DFT results

crystal, symmetry, case, functional, remark, result, lab value
bcc tantalum, -, -, DFT (PBEsol), -, bulk modulus 211 GPa, "bulk modulus 196 GPa (single crystal, 298 K, ultrasonic pulse superposition)"
CuNb, "Pm-3m, no. 221", -, LAK, -, average Fermi velocity 3.560 10⁵ m/s, -
IrNiW2, "Pmmm, no. 47", -, PET-OMat-S (machine-learned potential), -, bulk modulus 282 GPa, -
Cd2Ge, "Fm-3m, no. 225", -, r2SCAN meta-GGA, -, density of states within about 0.2 eV of the Fermi energy 0.208 states/eV per atom; average Fermi velocity 9.616 10⁵ m/s; shear modulus (VRH average) 14.45 GPa; Hill Young's modulus EH 39.89 GPa; c11 71.56 GPa; c12 47.84 GPa, -
BaO4Sn3, "Cm, no. 8", at 2 GPa, rev-vdW-DF2, -, unit-cell parameter a 5.166 Å; cell length b 4.836 Å; c 11.34 Å; mass density 6.537 g cm⁻³; mean nearest-neighbor separation 2.191 Å; mean distance between the barium site and the 4 closest atoms 2.582 Å, -
Ga3N6Sc2Y, "P3m1, no. 156", -, DFT (PBE), doubtful: it includes the strain energy of another functional's geometry, formation energy per atom -1.03 eV/atom, -
CdCl2-type nickel chloride, -, (0001) in-plane biaxial strain of +2%, r2SCAN meta-GGA, -, magnetic moment per atom 0.67 μB per atom, -
C2SiW, "Cm, no. 8", -, r2SCAN meta-GGA, -, mean atomic volume 11.6 Å3/atom, -